First-principles data

NiBO3 (R-3c); r2SCAN+rVV10; largest local moment: 1.00 μ_B; saturation magnetization: 0.29 T; abs(P(E_F)): 100 %; energy advantage of parallel spin alignment over the best alternative arrangement: 33 meV per magnetic atom
InTlRb2H4 (C2/m); r2SCAN; E_form: -0.16 eV/atom
Sr3CrSbO3 (P63/m); r2SCAN+rVV10; magnetic moment per atom: 0.00 μ_B/atom
aluminium orthophosphate (P6_3); r2SCAN; optical dielectric constant calculated with r2SCAN: 1.84; vs measured: AlPO4 (P3221): electronic permittivity 2.32 (in the basal plane, optical value quoted from Weber's handbook)